Calculated properties

PBE0@PBE run on β-NOTa [P2₁/c, No. 14] finished: computed electronic band gap = 4.0 eV [lab value: band gap 2.4 eV (powder, diffuse reflectance)]
HSE06@PBE run on tetragonal GaInTe₅ [I4̄, No. 82], (100) surface, 7.9 Å film finished: computed electronic band gap = 1.9 eV